Computed values

Calculations on Cr4CN3 (Pm-3m) with MACE-MPA-0 (machine-learned potential) (remark: not the ground state) yield a lowest optical-branch frequency at the BZ center (negative for an imaginary mode) of -134.9 1/cm.
With PBE, we obtain for Hf2CN (Pmmn) (-1.6% biaxial strain parallel to (100)) an a-axis lattice constant of 3.288 Å, a lattice constant b of 4.521 Å, a lattice parameter c of 6.424 Å, a calculated density of 13.32 g/cm^3, an average distance from each atom to its closest neighbor of 2.260 Å and a d_min(N–first shell) of 2.261 Å.
Calculations on Ru3Co5 (Pmm2) (on the lattice of Fe3Co5) with PBE yield an average distance from each atom to its closest neighbor of 2.398 Å and an average Ru-site bond length (8 nearest neighbors) of 2.505 Å.
Experimentally, RbF (Fm-3m) has a highest zone-centre phonon of 156 cm⁻¹ (far-infrared reflection). Calculations on rock-salt RbF (Fm-3m) with PET-MAD-S 1.6 (machine-learned potential) (remark: without LO-TO splitting) yield a highest optical phonon frequency at Γ of 160 1/cm.